Simulation summary

Compound & Space group & System & Theory & Remark & Result & lab value \\
\hline
InNi12Si3 & P4/mmm, #123 & - & SevenNet-0 (machine-learned potential) & - & shear modulus (Hill average) 56.57 GPa; Young's modulus (Hill average) 154.3 GPa; elastic constant C11 243.5 GPa; elastic constant C12 162.0 GPa; elastic constant C13 159.9 GPa; elastic constant C33 245.4 GPa & - \\
La3NiRu2Sn3 & P-62m, #189 & - & PBEsol & doubtful: the cell is unstable against strain in DFT & shear modulus (Hill average) 16.71 GPa; Young's modulus (Hill average) 47.52 GPa; elastic constant C11 118.1 GPa; elastic constant C12 114.2 GPa; elastic constant C13 74.43 GPa; elastic constant C33 155.9 GPa & - \\
Hg3Mg3Se5Te & C2/m, #12 & - & MACE-MPA-0 (machine-learned potential) & - & shear modulus (Hill average) 22.41 GPa; Young's modulus (Hill average) 58.61 GPa; Poisson's ratio (Hill average) 0.307; longitudinal speed of sound in a polycrystal 3.420 km/s; transverse speed of sound in a polycrystal 1.803 km/s; elastic Debye temperature 208.0 K & - \\
Ge4HfMn3Nb & Fmm2, #42 & - & MACE-MPA-0 (machine-learned potential) & - & shear modulus (Hill average) 71.89 GPa; Young's modulus (Hill average) 180.9 GPa; Poisson's ratio (Hill average) 0.258; longitudinal speed of sound in a polycrystal 4.969 km/s; transverse speed of sound in a polycrystal 2.837 km/s; elastic Debye temperature 380.5 K & - \\
titanium dioxide (TiO2) & P4_2/mnm, #136 & using the SnO2 cell parameters & MACE-MPA-0 (machine-learned potential) & - & shear modulus (Hill average) 63.97 GPa; Young's modulus (Hill average) 153.5 GPa; elastic constant C11 124.0 GPa; elastic constant C12 25.23 GPa; elastic constant C13 82.04 GPa; elastic constant C33 240.8 GPa & unstrained TiO2 (P42/mnm): C33 = 480 GPa; unstrained TiO2 (rutile, P42/mnm): shear modulus = 113.1 GPa, Young's modulus = 283 GPa (ceramic), C11 = 266 GPa (single crystal), C12 = 180.8 GPa (single crystal), C13 = 149.6 GPa (single crystal, 298 K, adiabatic) \\
lead(II) oxide (PbO) & P6_3mc, #186 & - & LDA & - & shear modulus (Hill average) 6.96 GPa; Young's modulus (Hill average) 19.67 GPa; elastic constant C11 66.28 GPa; elastic constant C12 60.95 GPa; elastic constant C13 21.60 GPa & - \\
La2Te2HF & P-6m2 & - & PBEsol & - & shear modulus (Hill average) 43.65 GPa; Young's modulus (Hill average) 108.8 GPa; elastic constant C11 131.8 GPa; elastic constant C12 50.83 GPa; elastic constant C13 41.08 GPa & - \\
B2GaLaO6 & R-3, #148 & using the YGaB2O6 cell parameters & r2SCAN & - & shear modulus (Hill average) 59.15 GPa; Young's modulus (Hill average) 162.7 GPa; elastic constant C11 401.9 GPa; elastic constant C12 199.0 GPa; elastic constant C13 171.8 GPa & - \\
Ag2Ba2O2Te2Zn & I4/mmm, #139 & - & PBEsol & - & shear modulus (Hill average) 29.57 GPa; Young's modulus (Hill average) 76.72 GPa; elastic constant C11 107.0 GPa; elastic constant C12 67.55 GPa; elastic constant C13 44.92 GPa; elastic constant C33 68.08 GPa & - \\
gallium(II) sulfide (GaS) & P-3m1, #164 & - & r2SCAN+D3(BJ) & - & shear modulus (Hill average) 23.74 GPa; Young's modulus (Hill average) 58.92 GPa; elastic constant C11 123.1 GPa; elastic constant C12 32.73 GPa; elastic constant C13 11.05 GPa & - \\
MnPt3 & P6_3/mmc, #194 & using the MnFe3 cell parameters & PBEsol & - & shear modulus (Hill average) 299.9 GPa; Young's modulus (Hill average) 830.6 GPa; elastic constant C11 1610 GPa; elastic constant C12 959.6 GPa; elastic constant C13 974.6 GPa; elastic constant C33 1798 GPa & - \\
AuNb6Ti & Amm2, #38 & - & PET-MAD-S 1.6 (machine-learned potential) & - & shear modulus (Hill average) 42.26 GPa; Young's modulus (Hill average) 115.2 GPa; Poisson's ratio (Hill average) 0.363; longitudinal speed of sound in a polycrystal 4.586 km/s; transverse speed of sound in a polycrystal 2.126 km/s; elastic Debye temperature 273.0 K & - \\
Ti4GeC2P & P-6m2 & - & PET-MAD-S 1.6 (machine-learned potential) & - & shear modulus (Hill average) 107.4 GPa; Young's modulus (Hill average) 261.5 GPa; elastic constant C11 271.0 GPa; elastic constant C12 87.06 GPa; elastic constant C13 104.5 GPa; elastic constant C33 252.8 GPa & - \\
AuBaGa2 & Cmcm, #63 & - & PET-OMAD-S (machine-learned potential) & - & shear modulus (Hill average) 19.02 GPa; Young's modulus (Hill average) 50.52 GPa; Poisson's ratio (Hill average) 0.328; longitudinal speed of sound in a polycrystal 3.000 km/s; transverse speed of sound in a polycrystal 1.518 km/s; elastic Debye temperature 176.1 K & - \\
FeMnTa4V2 & P4/mmm, #123 & - & SevenNet-0 (machine-learned potential) & - & shear modulus (Hill average) 47.88 GPa; Young's modulus (Hill average) 134.1 GPa; elastic constant C11 318.3 GPa; elastic constant C12 173.4 GPa; elastic constant C13 177.7 GPa; elastic constant C33 318.8 GPa & - \\
AsLiSr & P6_3/mmc, #194 & - & LDA & - & shear modulus (Hill average) 38.23 GPa; Young's modulus (Hill average) 90.27 GPa; elastic constant C11 108.2 GPa; elastic constant C12 20.34 GPa; elastic constant C13 26.23 GPa & - \\